sulvanite-type Cu3NbTe4 (temperature: 300) was studied in PET-OMAD, where its κL along the highest-κL direction (BTE, MLIP, 300 K) equals 4.58 W/(m K), its lattice thermal conductivity along the least conductive direction at 300 K (BTE, machine-learned potential) equals 4.58 W/(m K), its ratio of maximum to minimum directional lattice thermal conductivity at 300 K from the Boltzmann transport equation with a machine learning interatomic potential equals 1.00, its κL,avg (300 K, isotopically pure, BTE, MLIP) equals 4.65 W/(m K), its mean relative phonon linewidth at 300 K (BTE, machine-learning potential) equals 1.5 % and its phonon MFP at 50% of cumulative κL at 300 K from the Boltzmann transport equation with an MLIP equals 78.6 nm.
Within DFT-HSE06, HgLaMo2O8 (P-1) is found to have a calculated Eg^dir of 4.12 eV.
Within r²SCAN+D4, GeAsSe (Cmc21) is found to have a density ρ of 4.53 g/cm3 and a formation energy with respect to competing phases of 49 meV atom⁻¹. Measurements on GeAsSe (orthorhombic) find a density of 5.03 g/cm³ (calculated from X-ray cell).
Within DFT-r2SCAN, BeF6Sn2 (C2) is found to have an electronic part of the relative permittivity (εel) of 2.90.
Within r²SCAN with spin-orbit coupling, vacancy-ordered double perovskite Br6HfRb2 (Fm-3m) is found to have a VBM spin splitting (r2SCAN) of 0.000 meV, a valence-band-edge Rashba constant calculated with r²SCAN of 0.00 eV Å, a r2SCAN split-off energy at the conduction band minimum of 0.290 eV, a CB-edge spin splitting Δc from r2SCAN of 0.000 meV and a CBM Rashba splitting parameter calculated with r²SCAN of 0.00 eV Å.
CaNa5SbSn (R3m) was studied in r²SCAN+rVV10, where its formation energy from the elements equals -0.5 eV atom⁻¹.
Within r²SCAN+rVV10, strontium gallium tantalate (I4/m) is found to have a hole effective mass in the heaviest direction of 2.70 m0, an energy separation between the highest and second-highest valence bands at the VBM k-point of 0.00 eV, a closest approach in energy of the next band to the lowest conduction band in the vicinity of the CBM of 0.00 eV, a minimum splitting between the top two valence bands near the VBM of 0.00 eV, a splitting between the spin-up and spin-down conduction band minima of 0.00 eV and an abs(Ev↑ − Ev↓) of 0.00 eV.
Within r²SCAN+rVV10, Br6GeMgRb2 (P21) is found to have a formation energy from the elements of -1.5 eV atom⁻¹.
Within PBEsol against the same structure, CuTe (F-43m) (compare: structure) is found to have a ΔE (PBEsol) with respect to the trial's reported lower-lying structure of 71 meV atom⁻¹.
Within r²SCAN+rVV10, averaged at 300 K, Ag3CsSe2 (C2/m) is found to have an average effective mass of holes of 0.67 m0.
GdCo4B4 (P42/nmc) was studied in a learned potential, at 300 K with vibrations, on a structure that the potential relaxed and DFT didn't, where its V(300 K) from an ML potential including phonons equals 9.80 A^3/atom.
O12Re2Sr2W (Pba2) was studied in DFT-HSE06, where its calculated Eg^dir equals 4.00 eV.
Within DFT-PBEsol, Pd3In4 (P4/mmm) is found to have an average volume per atom of 19 A^3/atom.
HgMg2Zn3 (P63/mmc) was studied in DFT-r2SCAN, where its formation energy from the elements equals -0.1 eV atom⁻¹.
Within DFT-HSE06, Li4MgP2 (R3m) is found to have a calculated Eg of 2.0 eV.
Within r²SCAN+rVV10, BaCd2Pt2 (I4/mmm) is found to have a magnetization M of 0.0 μB per atom.
S4SnSr3 (Fmm2) was studied in DFT-HSE06, where its calculated Eg equals 2.2 eV.
Na24BeTe7F12 (Amm2) was studied in r²SCAN, quasi-harmonic to first order, where its mean linear thermal expansion coefficient at 300 K from r2SCAN equals 33.0 ×10⁻⁶ K⁻¹, its Grüneisen γ (300 K, r²SCAN) equals 1.63 and its r2SCAN thermal pressure coefficient at 300 K equals 3.28 MPa/K.
B2O9Si2Zn2 (P21) was studied in r²SCAN+rVV10, where its lowest optical phonon frequency at Γ equals -21 cm⁻¹ and its ω_max(Γ) with LO–TO splitting equals 1436 cm⁻¹.
Within DFT-HSE06, alpha-quartz GeO2 (P3121) is found to have a calculated Eg of 5.5 eV. Measurements on it find a band gap of 6.6 eV (hexagonal, quartz type).
Within r²SCAN+rVV10, BiSeTh (P4/nmm) is found to have a formation energy from the elements of -1.3 eV atom⁻¹.
Within DFT-r2SCAN, LiMoO6P (P1) is found to have a formation energy from the elements of -2.2 eV atom⁻¹.
MgO10P2Ti2 (P21/c) was studied in r²SCAN+rVV10, where its formation energy from the elements equals -3.0 eV atom⁻¹.
antimony(III) oxychloride (Pnma) was studied in r²SCAN+D4, where its average volume per atom equals 22 A^3/atom. In experiments on SbOCl (P21/c), the volume is 22.66 Å³/atom (diffraction).
hexagonal lanthanum(III) chloride was studied in DFT-r2SCAN, where its density ρ equals 3.77 g/cm3, its formation energy with respect to competing phases equals -450 meV atom⁻¹ and its energy of cohesion equals 4.75 eV atom⁻¹. Experiment gives it a density of 3.818 g/cm³ (hexagonal) and a cohesive energy of 4.84 eV per atom (heats of formation).
Within DFT-r2SCAN, AsLiOs (P4/nmm) is found to have an average volume per atom of 17 A^3/atom.
Within DFT-r2SCAN, monoclinic barium bismuthate (C2/m) is found to have a conduction-band effective mass of 0.27 m0.
Within PBEsol, from the optical spectrum, Mg2RhSr2 (P21/m) (wavelength: 633, thickness: 10) is found to have a Drude plasma energy ħω_p of 2.82 eV.
Within PET-MAD, in a cluster expansion on structures that the potential relaxed and DFT didn't, CaSiZn (P-6m2) (pair: Si Zn) (remark: not scaled to DFT) is found to have a DFT-scaled ordering energy (ML potential cluster expansion) of 52 meV atom⁻¹.
Within DFT-r2SCAN, calcium silicon nitride (Cc) is found to have a magnetization M of 0.0 μB per atom.
Within the Bethe-Salpeter equation (on r²SCAN's bands), KCeIO6 (P312) is found to have a BSE-calculated electron–hole binding energy of the lowest-lying spin-singlet exciton of 1.728 eV, a splitting between the lowest singlet and the lowest bright exciton of 293 meV, a total oscillator strength f_tot of the first bright exciton of 0.29 per nm³, an oscillator strength of the first bright exciton along its strongest polarization direction of 0.4 per nm³ and a ΔEST of 239.0 meV.
Within DFT-r2SCAN, O6PdRa2Zr (R-3m) is found to have a formation energy from the elements of -2.5 eV atom⁻¹.